* orthorhombic BeSiN2 in Pmc21: r2SCAN+rVV10 net magnetic moment 0.00 μB per atom
* phenakite (Be2SiO4): DFT (r2SCAN) electronic permittivity by r2SCAN 2.74
* Ca2GeSe3 in Cm: r2SCAN+rVV10 shear modulus 30 GPa, Young's modulus 73 GPa
* orthorhombic Ba3SnS in Pnma, temperature: 600, bands: hse06, carriers: holes, doping: 19: phonons at Γ and the response to a field (r2SCAN+rVV10) static permittivity, as AMSET was given it 20.3, polar phonon's effective energy 14 meV
* triclinic (NO)(AsF6) in P1: r2SCAN+rVV10 density 3.34 g/cm³, energy above competing phases -76 meV/atom, cohesive energy 3.59 eV/atom
* monoclinic Fe2O3 in C2/m: hybrid DFT (HSE06) largest atomic moment 3.96 μB, magnetisation 0.00 T, lead of parallel spins over the best other order -245 meV per magnetic atom [experimental value: Fe2O3 (R-3c): ordered moment = 4.6 μB (for Fe); Fe2O3 (γ (maghemite)): saturation magnetisation = 0.524 T]
* tetragonal Nb4CN2 in I4/mmm, spin-orbit: if heavy: linear response in r2SCAN electron-phonon coupling λ 0.92
* kesterite-type Ag2ZnGeS4: Boltzmann equation in r2SCAN share of the lattice thermal conductivity that is tunnelling between modes at 300 K by the Boltzmann equation in r2SCAN 18.00 %, ratio of the best direction's lattice thermal conductivity to the worst's at 300 K by the Boltzmann equation in r2SCAN 1.17, lattice thermal conductivity in its worst direction at 300 K by the Boltzmann equation in r2SCAN 0.63 W/(m K), mean width of the phonons, as a share of their frequency, at 300 K by the Boltzmann equation in r2SCAN 4.20 %, mean lattice thermal conductivity at 300 K by the Boltzmann equation in r2SCAN 0.70 W/(m K)
* orthorhombic SrGe2O5 in Pbam: a photodiode's simulation (drift-diffusion, with HSE06's gap and AMSET on r2SCAN's bands) photodiode bandwidth 9.51 GHz, bandwidth-efficiency product 9.51 GHz, saturation current density 780.7 A/cm², quantum efficiency at 193 nm 100 %
* cubic AuSnTe in P213: r2SCAN+rVV10 volume 25.8 Å³ per atom
* Hf12Ti8Be2Ga5Sb9 in P-62m, (11-20) surface: DFT (PBEsol) surface energy 1.71 J/m²
* triclinic Zn5O8H8Br6 in P-1: r2SCAN+rVV10 with independent particles and HSE06's gap, at long wavelengths long-wave birefringence by independent particles 1.297, long-wave refractive index by independent particles 2.22